First-principles data

formula; space group; system; experiment; method; volume [Å³/atom]
YTa2Os3; P4/mmm; -; -; DFT (r2SCAN); 17.3
Sc4NiAlSi4; Amm2; no spin; -; DFT (r2SCAN); 16.8
CsAlSe2; C2/c, no. 15; -; -; DFT (r2SCAN); 34.8
Yb2ScTaO6; Fm-3m, no. 225; -; -; DFT (r2SCAN); 12.8
AcGa2Si2; I4/mmm, no. 139; -; -; DFT (r2SCAN); 20.9
Sn2GeO6; P42/mnm, no. 136; -; -; DFT (r2SCAN); 11.1
CaLaVTcO6; Pc, no. 7; -; -; r2SCAN+U; 11.9
MnO(OH); Pmn21; -; MnO(OH) (Pnma): volume = 8.72 Å³/atom (diffraction); r2SCAN+rVV10; 8.3
YTiS3; Pnma; -; -; r2SCAN+rVV10; 19.6
CaPtB; P213, no. 198; -; -; DFT-PBE; 17.1
TiSbI3Cl4; P63mc, no. 186; -; -; r2SCAN+D4; 38.7
PdF4 (palladium tetrafluoride); Cmce, no. 64; -; PdF4 (Fdd2): volume = 12.57 Å³/atom (diffraction); DFT (r2SCAN); 12.3
Tl3BaCl5; P4/nmm, no. 129; -; -; r2SCAN+rVV10; 29.5
Sc4CuIn3; Im-3m; -; -; DFT-PBE; 21.5
LaAuSb; P63mc; -; LaAuSb (P63/mmc): volume = 26.13 Å³/atom (295 K, diffraction); DFT (r2SCAN); 27.4
KAg2Bi; Cmmm, no. 65; -; -; DFT (r2SCAN); 34.2
MgTi2B2O2; R-3m, no. 166; -; -; DFT-PBE; 9.3
Na2(OH)Br; P21/m, no. 11; -; -; DFT-PBE; 21.0
MoB (molybdenum monoboride); I41/amd, no. 141; -; volume = 10.23 Å³/atom (diffraction); DFT (r2SCAN); 10.3
Li3AlCrN4; I-4; -; -; DFT (r2SCAN); 10.4
HfIrGa2; Cmcm; -; -; DFT (r2SCAN); 16.4
B2 CoGa; Pm-3m; -; volume = 11.98 Å³/atom (diffraction); r2SCAN+rVV10; 11.5
Ac2HfN2Se2; I4/mmm, no. 139; -; -; r2SCAN+rVV10; 21.2
ScNiSi; Imm2, no. 44; -; ScNiSi (Pnma): volume = 14.81 Å³/atom (diffraction); DFT (r2SCAN); 14.7